Within DFT-PBEsol, CuS₄TiZr (Imma, no. 74) is found to have a magnetic moment of 0.00 μB per atom.
Within G0W0 with spin-orbit coupling, InPS₄ (I4̄, no. 82) is found to have a theoretical energy band gap of 3.95 eV. In experiments on it, the band gap is 3.44 eV.